Computed values

Nb4As3P (C2), +0.8% biaxial strain in the (010) plane by r²SCAN → a-axis length 4.887 Å, b 11.59 Å, c-axis lattice parameter 4.888 Å, theoretical density 7.527 g/cm^3, mean distance to the closest neighbouring atom 2.593 Å, shortest bond length from Nb to its first coordination sphere 2.564 Å
B2 ScPt (Pm-3m) by GGA-PBE → a-axis length 3.303 Å, theoretical density 11.06 g/cm^3, mean distance to the closest neighbouring atom 2.861 Å [experimental value: a = 3.27 Å (diffraction)]
zinc-blende boron monophosphide by GGA-PBEsol → a-axis length 4.521 Å, theoretical density 3.003 g/cm^3, mean distance to the closest neighbouring atom 1.958 Å, closest interatomic contact involving boron 1.958 Å [experimental value: a = 4.538 Å (zinc blende, single crystal, 100 K, single-crystal XRD), density = 2.97 g/cm³ (cubic)]
GeHf2O6 (C2), +2.4% biaxial strain in the (100) plane by GGA-PBE → a-axis length 9.953 Å, b 6.172 Å, c-axis lattice parameter 6.548 Å, theoretical density 4.339 g/cm^3, mean distance to the closest neighbouring atom 1.843 Å, shortest bond length from O to its first coordination sphere 1.758 Å